Pu in No. 70, +2.4% biaxial strain parallel to (010) by MACE-MPA-0 (machine-learned potential) -> volume 17.9 Å³/atom; vs lab value: unstrained Pu (P21/m): volume = 20.04 Å³/atom (diffraction)
Co3Pt2 in No. 164, +1.5% biaxial strain parallel to (0001) by MACE-MPA-0 (machine-learned potential) -> volume 13.4 Å³/atom
YBr3 in No. 59 by DFT (PBEsol) -> volume 33.7 Å³/atom
WMo2S4Se2 in No. 187 by GFN1-xTB (tight binding) (remark: doubtful: it relaxed to a cell whose proportions differ from the given one's by over 8%) -> volume 18.5 Å³/atom